Computed values

- Ba₂RhPd (space group No. 160): r2SCAN lattice constant a 4.493 Å, lattice constant c 26.10 Å, density 5.283 g/cm³, mean distance to the nearest neighbour 2.941 Å, shortest distance from Ba to its first shell of neighbours 3.288 Å, longest distance from Ba to its first shell of neighbours 3.290 Å
- ZrAgAl (space group No. 187), +1.5% axial strain in the [0001] direction: r2SCAN lattice constant a 4.483 Å, lattice constant c 3.234 Å, density 6.671 g/cm³, mean distance to the nearest neighbour 2.743 Å, shortest distance from Ag to its first shell of neighbours 2.588 Å, longest distance from Ag to its first shell of neighbours 2.588 Å
- CsSrBiBr6 (space group P312): r2SCAN lattice constant a 7.726 Å, lattice constant c 7.868 Å, density 3.711 g/cm³, mean distance to the nearest neighbour 2.985 Å, shortest distance from Sr to its first shell of neighbours 3.052 Å, longest distance from Sr to its first shell of neighbours 3.052 Å
- Ir₂CuZn (space group No. 99): r2SCAN lattice constant a 2.720 Å, lattice constant c 7.261 Å, density 15.87 g/cm³, mean distance to the nearest neighbour 2.619 Å, shortest distance from Cu to its first shell of neighbours 2.584 Å, longest distance from Cu to its first shell of neighbours 2.720 Å
- tetragonal CsN₃ (space group No. 140): r2SCAN lattice constant a 6.571 Å, lattice constant c 8.087 Å, density 3.327 g/cm³, mean distance to the nearest neighbour 1.705 Å [experiment: a = 6.541, c = 8.091 Å (diffraction), density = 3.5 g/cm³ (approximate)]
- CsPdO₆I (space group No. 149): HSE06 lattice constant a 5.134 Å, lattice constant c 6.885 Å, density 4.884 g/cm³, mean distance to the nearest neighbour 2.028 Å
- IrSn₂ (space group No. 225): r2SCAN lattice constant a 6.368 Å, density 11.05 g/cm³, mean distance to the nearest neighbour 2.758 Å, mean distance from Sn to its 4 nearest neighbours 2.758 Å [experiment: a = 6.34 Å (fluorite, 298 K)]
- TiAg₃ (space group No. 194), +1% equibiaxial strain in (0001): PBEsol lattice constant a 5.831 Å, lattice constant c 4.581 Å, density 9.146 g/cm³, mean distance to the nearest neighbour 2.836 Å, shortest distance from Ag to its first shell of neighbours 2.836 Å, longest distance from Ag to its first shell of neighbours 2.935 Å
- Au₂In₂BiSb (space group No. 115), +3% equibiaxial strain in (001): r2SCAN lattice constant a 4.922 Å, lattice constant c 6.543 Å, density 9.996 g/cm³, mean distance to the nearest neighbour 2.929 Å, shortest distance from Sb to its first shell of neighbours 3.044 Å, longest distance from Sb to its first shell of neighbours 3.481 Å
- K₂BeGeTe₄ (space group No. 82), +1% equibiaxial strain in (001): r2SCAN lattice constant a 7.832 Å, lattice constant c 8.893 Å, density 4.080 g/cm³, mean distance to the nearest neighbour 2.755 Å, shortest distance from Te to its first shell of neighbours 2.461 Å, longest distance from Te to its first shell of neighbours 2.625 Å
- L12 Fe3Pt (space group Pm-3m): r2SCAN lattice constant a 3.745 Å, density 11.47 g/cm³, mean distance to the nearest neighbour 2.648 Å [experiment: a = 3.76 Å (cP4)]
- BeHg₃S₂Se₂ (space group No. 42), -1% equibiaxial strain in (001): HSE06 lattice constant a 8.062 Å, lattice constant b 8.155 Å, lattice constant c 11.59 Å, density 7.263 g/cm³, mean distance to the nearest neighbour 2.319 Å, shortest distance from Be to its first shell of neighbours 2.102 Å